When hexagonal Sr2Cu2SiGe (P-6m2, No. 187) is calculated with HSE06 (remark: without LO-TO splitting), the highest-frequency Γ mode without LO–TO splitting is 278 cm^-1. When tetragonal Y2Al (I4/mcm, No. 140) is calculated with MACE-MPA-0 (machine-learned potential), the enthalpy of formation is -0.28 eV atom⁻¹. We ran PET-MAD-S 1.6 (machine-learned potential) on tetragonal W2Ag2CuAl3 (P4mm, No. 99) (remark: without LO-TO splitting) and found that its highest-frequency Γ mode without LO–TO splitting is 389 cm^-1. We ran PBEsol on tetragonal InAlPSb (P-4m2, No. 115) and found that its Voigt–Reuss–Hill shear modulus is 29.55 GPa, its Young's modulus (Voigt–Reuss–Hill average) is 76.13 GPa, its elastic stiffness constant C11 is 107.3 GPa, its elastic stiffness constant C12 is 27.40 GPa, its elastic stiffness constant C13 is 45.97 GPa and its elastic stiffness constant C33 is 85.36 GPa. We ran PBEsol on orthorhombic MgCdTe2 (Pmn21, No. 31) and found that its enthalpy of formation is -0.60 eV atom⁻¹. When orthorhombic Hf2Nb2C3N (Pmmm, No. 47) is calculated with r²SCAN, the N(E) within ~0.2 eV of EF is 0.224 states/eV per atom. When tetragonal Al5P3As2 (I-4m2, No. 119) is calculated with r²SCAN, the theoretical density is 2.931 g/cc, the average nearest-neighbor distance is 2.394 Å, the a-axis lattice constant is 3.927 Å, the unit-cell parameter c is 27.76 Å and the avg. NN distance at the Al site (4 neighbors) is 2.405 Å. When InGa5AlSb7 (R3m) is calculated with PET-OMat-S (machine-learned potential), the enthalpy of formation is -0.13 eV atom⁻¹. We ran r²SCAN on tetragonal SnGeAs2 (I-42d, No. 122) (remark: doubtful: it relaxed to a cell whose proportions differ from the given one's by over 8%) and found that its softest optical mode frequency at q = 0 (negative if unstable) is 51.08 cm^-1. When rhombohedral Ag3TiF7 (R3m, No. 160) ([11-20] axis strained uniaxially by +2%) is calculated with r²SCAN, the strain energy is 0.692 meV atom⁻¹ and the uniaxial stress (tension positive) is 0.809 GPa. We ran PET-MAD-S 1.6 (machine-learned potential) on LaYCu2Ga2 (P-3m1) and found that its softest optical mode frequency at q = 0 (negative if unstable) is 53.04 cm^-1. When monoclinic InAl3AsSb3 (Cm, No. 8) (P = 2 GPa) is calculated with HSE06, the volume is 27.9 Å³ per atom. We ran r²SCAN on Rh3Sn (Pm-3m) and found that its volume is 15.1 Å³ per atom. We ran HSE06 on tetragonal MoPt3Al2 (P4/mmm, No. 123) and found that its elastic stiffness constant C33 is 329.0 GPa, its elastic stiffness constant C44 is 101.0 GPa, its ν_VRH is 0.321, its polycrystalline longitudinal sound velocity is 5.117 km s⁻¹, its S-wave velocity of the polycrystalline material is 2.629 km s⁻¹ and its Debye temperature derived from elastic moduli is 359.9 K. We ran r²SCAN on tetragonal Ga4BAs5 (I-4m2, No. 119) (at the lattice parameters of Ga4BP5) and found that its average nearest-neighbor distance is 2.268 Å and its avg. NN distance at the As site (4 neighbors) is 2.289 Å. When SrPd7 (Fm-3m) is calculated with SG4, the bulk elastic modulus is 148 GPa. We ran r²SCAN+SOC on trigonal Co2PdAl3 (P-3m1, No. 164) and found that its N(E) within ~0.4 eV of EF is 0.291 states/eV per atom, its maximum local spin moment is 0.964 μ_B and its max. abs. orbital moment on a single atom is 0.029 μ_B. When Mg2CdTe3 (Cmc21) is calculated with r²SCAN, the low-frequency dielectric constant is 8.2. When TiPdGe (P-62m) is calculated with r²SCAN-L, the volume is 15.7 Å³ per atom. When it is measured, the volume is 15.52 Å³/atom (293 K, diffraction). We ran r²SCAN on monoclinic InSbO4 (C2/m, No. 12) and found that its low-frequency dielectric constant is 12.7. We ran PBEsol on tetragonal AgPtPd2 (P4/mmm, No. 123) (remark: without LO-TO splitting) and found that its highest-frequency Γ mode without LO–TO splitting is 219 cm^-1. When VRuIr6 (P4/mmm) is calculated with MACE-MPA-0 (machine-learned potential), the softest optical mode frequency at q = 0 (negative if unstable) is 104.6 cm^-1. When Ca3BPO3 (P63/mmc) is calculated with PET-MAD-S 1.6 (machine-learned potential), the volume is 16.4 Å³ per atom. We ran PBEsol on 2H-AlN (-2.25% isotropic strain within the (11-20) plane) and found that its softest optical mode frequency at q = 0 (negative if unstable) is 234.9 cm^-1, its average κL at 300 K is 345.2 W m-1 K-1, its 300 K lattice thermal conductivity (LTC) transverse to the c axis is 351.8 W m-1 K-1, its phonon thermal conductivity along the c-axis at 300 K is 331.9 W m-1 K-1 and its orientation-averaged phonon thermal conductivity at 300 K for isotopically pure material is 345.6 W m-1 K-1. In experiments on unstrained AlN (2H, P63mc), the thermal conductivity is 2.85 W/(cm K). In experiments on unstrained AlN (P63mc), the thermal conductivity is 285 W/(m K) (295 K). In experiments on unstrained AlN (wurtzite, P63mc), the thermal conductivity is 2.85 W/(cm K) (300 K, highest measured value). We ran LDA+SOC on rhombohedral RaSrBr4 (R-3m, No. 166) (+1% isotropic strain within the (0001) plane) and found that its calculated band gap is 3.68 eV. We ran PBEsol on MgNiP (I4/mmm) and found that its enthalpy of formation is -0.62 eV atom⁻¹. We ran HSE06 on Cd6HgSe3Te4 (R3m) and found that its calculated min. direct gap is 0.731 eV. We ran r²SCAN on Ti4RuPd (P4/mmm) (-1% biaxial strain in the (001) plane) and found that its volume is 15.4 Å³ per atom. We ran rSCAN on hexagonal NbCuAg (P63/mmc, No. 194) (remark: doubtful: it includes the strain energy of another functional's geometry) and found that its enthalpy of formation is 0.15 eV atom⁻¹. When monoclinic Li2YRhO4 (P2/m, No. 10) is calculated with TASK (remark: doubtful), the orientationally averaged effective hole mass (harmonic average) is 2.724 mₑ. We ran PBEsol on Ni5Pd3Ag2 (C2) (remark: doubtful: it relaxed to a cell whose proportions differ from the given one's by over 8%) and found that its excess enthalpy over a mechanical mixture of Immm Pd4Ag and Immm Ni4Ag is 46.01 meV atom⁻¹, its ν_VRH is 0.342, its polycrystalline longitudinal sound velocity is 5.070 km s⁻¹, its S-wave velocity of the polycrystalline material is 2.484 km s⁻¹ and its Debye temperature derived from elastic moduli is 353.4 K. When monoclinic K4AuHCl2 (P2/m, No. 10) is calculated with r²SCAN+D3(BJ)-ATM, the softest optical mode frequency at q = 0 (negative if unstable) is 40.09 cm^-1, the relative permittivity εr (electronic contribution, averaged over directions) is 2.776 and the static refractive index n(0) averaged over directions is 1.666.